At the r2SCAN level, B20 RuGe in P213 shows a volume per atom of 14.3 Å3/atom. According to PET-MAD-S 1.6 (machine-learned potential), Ba2Ag2CSe in P-6m2 has a volume per atom of 25.6 Å3/atom. According to PBE, Zr5C2N3 in R-3m (-1.5% isotropic strain within the (0001) plane) has a volume per atom of 12.3 Å3/atom. According to PET-OMat-S (machine-learned potential), Fe5Co6Pt2Ni in P4mm (uniaxial [110] strain of +1.5%) has a volume per atom of 12.1 Å3/atom. At the r2SCAN level, NiCo2Si6 in P-3m1 shows a volume per atom of 12.6 Å3/atom. At the PBEsol level, LaY in R3m (-1.5% isotropic strain within the (0001) plane) shows a volume per atom of 31.7 Å3/atom. According to PBEsol, Sc2Ni2SnTe in R3m (at 6 GPa) has a volume per atom of 17.6 Å3/atom. According to LDA, MnS in R-3m has a volume per atom of 15.3 Å3/atom. In the lab, MnS (F-43m) shows a volume of 21.95 Å³/atom (diffraction). At the LDA level, YNbO4 in Cmmm shows a volume per atom of 12.8 Å3/atom. In experiments on YNbO4 (C2/c), the volume is 12.22 Å³/atom (diffraction). At the PBE level, Be2C in Fm-3m (uniaxial [110] strain of -1.5%) shows a volume per atom of 6.7 Å3/atom. In the lab, unstrained Be2C (Fm-3m) shows a volume of 6.77 Å³/atom (diffraction). At the PET-OMAD-S (machine-learned potential) level, LiW2O4 in Fd-3m (under 3 GPa pressure) shows a volume per atom of 9.9 Å3/atom. According to SevenNet-l3i5 (machine-learned potential), rutile TaO2 in P42/mnm has a volume per atom of 12.0 Å3/atom. When TaO2 (I41/a) is measured, the volume is 11.31 Å³/atom (diffraction).